First-principles data

At the PET-MAD-S 1.6 (machine-learned potential) level, V₃RuN [Pm3̄m, No. 221] shows a frequency of the lowest Γ-point optical mode (negative values denote imaginary frequencies) of 186.3 cm⁻¹.
At the LDA level, Ni₄N (tetranickel nitride) [Pm3̄m, No. 221] (+1.2% biaxial strain in the (001) plane) shows a net magnetization of 0.3 μ_B/atom.
At the r2SCAN-L level, ZrCoAs [F-43m] shows a volume of 16 Å³ per atom.
At the PBE0 level, Cs₂O (cesium oxide) [P3̄m1, No. 164] shows a computed band gap Eg of 2.8 eV. Experiment gives Cs2O (R-3m) a band gap of 2.0 eV.
At the PBEsol+DMFT level, CrVCoSi [F4̄3m, No. 216] shows a computed band gap Eg of 0.0 eV.
According to HSE06, Cd₃HgTe₄ [P4̄3m, No. 215] has a computed band gap Eg of 1.1 eV. Experimentally, Cd0.75Hg0.25Te (alloy, F-43m) has an optical gap of 1.03 eV (film, electrodeposited, annealed at 300 C, optical absorption).
At the mBJ level, GaAl₂P₃ [C222, No. 21] shows a computed minimum direct band gap of 2.450 eV.
According to r²SCAN, Sn₆SSe₄Te [P3m1, No. 156] has a ΔHf of -0.4 eV atom⁻¹.
At the rVV10 level, Cd₃Sb₂S₄Te₂ [R3̄m, No. 166] shows a K0 of 46 GPa.
At the HSE06 level, delafossite silver indium oxide [R3̄m, No. 166] shows a computed band gap Eg of 1.6 eV. Experiment gives it a band gap of 2.1 eV (3-layer polytype, powder, diffuse reflectance).
According to PBEsol, LiZnN (lithium zinc nitride) [F4̄3m, No. 216] has a frequency of the lowest Γ-point optical mode (negative values denote imaginary frequencies) of 340.5 cm⁻¹, a direction-averaged lattice contribution to the thermal conductivity at 300 K of 14.99 W m-1 K-1 and a mean phonon thermal conductivity κph at 300 K, excluding phonon-isotope scattering of 17.73 W m-1 K-1.
According to r²SCAN, Rh₃NiGa₂ [P3̄m1, No. 164] (+1.5% shear strain between [0001] and [11-20]) (remark: doubtful: two programs disagree under PBEsol) has a net magnetization of 0.3 μ_B/atom.
At the r2SCAN+SOC level, SrRu₂GeAs [I4mm, No. 107] shows a volume of 19 Å³ per atom.
According to PBEsol, Sr₅SSe₄ [I4/mmm, No. 139] (at 1 GPa) has a volume of 29 Å³ per atom.
According to r²SCAN, Cs₂SnBrCl₃I₂ [Fmm2, No. 42] (+3% biaxial strain in the (100) plane, other dimensions held) has an average distance from each atom to its closest neighbor of 2.905 Å, a distance from cesium to the closest atom in its first coordination shell of 3.939 Å and a maximum first-shell Cs–neighbour separation r_max of 4.154 Å.
At the r²SCAN level, SrPdF₆ [Fm3̄m, No. 225] shows a computed band gap Eg of 2.6 eV.